With PBE, we obtain for wurtzite CdTe [P63mc] an isotropic shear modulus μ (Hill approximation) of 13.41 GPa, an E_VRH of 35.73 GPa, a ΔE relative to the ZB phase of 4.38 meV/atom, a Poisson's ratio νH in the Hill approximation of 0.332 and a polycrystalline longitudinal sound velocity of 3.103 km/s. In experiments on CdTe (F-43m), the shear modulus is 14.2 GPa and the Young's modulus is 38.4 GPa. In experiments on CdTe (zincblende, F-43m), the Poisson's ratio is 0.41 and the longitudinal speed of sound is 3.4 km/s (300 K).
Calculations on ScGaN2 [R-3m] (+1% biaxial strain in the (0001) plane, other dimensions held) with PBEsol yield a mean nearest-neighbour (NN) spacing of 2.177 Å, a minimum distance from N to its nearest neighbors of 2.165 Å and a longest N–X distance (X = first-shell neighbor) of 2.212 Å.
Calculations on HfSiC2 [P-4m2] with r²SCAN yield a cell length a of 3.299 Å, a c-axis lattice parameter of 4.794 Å, a mass density of 7.338 g cm⁻³, a mean nearest-neighbour (NN) spacing of 1.996 Å, a minimum distance from Si to its nearest neighbors of 1.949 Å and a longest Si–X distance (X = first-shell neighbor) of 1.949 Å.
Calculations on ZnO [F-43m] (at 15 GPa) with HSE06@PBE yield a calculated electronic band gap of 2.67 eV. Measurements on ZnO (zinc blende, F-43m) at ambient pressure find a band gap of 3.27 eV.
Calculations on TiAl2B6 [R-3m] with PBEsol yield an electronic DOS in a window of about ±0.4 eV centered on the Fermi energy of 0.234 states/eV per atom, an isotropic shear modulus μ (Hill approximation) of 147.1 GPa, an E_VRH of 359.0 GPa, a maximum phonon frequency at Γ (simulation cell) of 984.9 cm-1, an alloy formation enthalpy from the P6/mmm parent compounds TiB2 and AlB2 of 67.16 meV/atom and a Poisson's ratio νH in the Hill approximation of 0.220.
With r²SCAN, we obtain for alpha-aluminum a volume of 15.9 A^3/atom. Measurements on it find a volume of 16.60 Å³/atom (diffraction).
With PBE+D4, we obtain for magnesite (MgCO3) [R-3c] (-0.5% biaxial strain in the (0001) plane) a calculated electronic band gap of 4.94 eV.
Calculations on titanium orthosilicate [I-4m2] with r²SCAN yield a mean nearest-neighbour (NN) spacing of 1.649 Å and a Ti-site bond length averaged over the 4 nearest neighbours of 1.801 Å.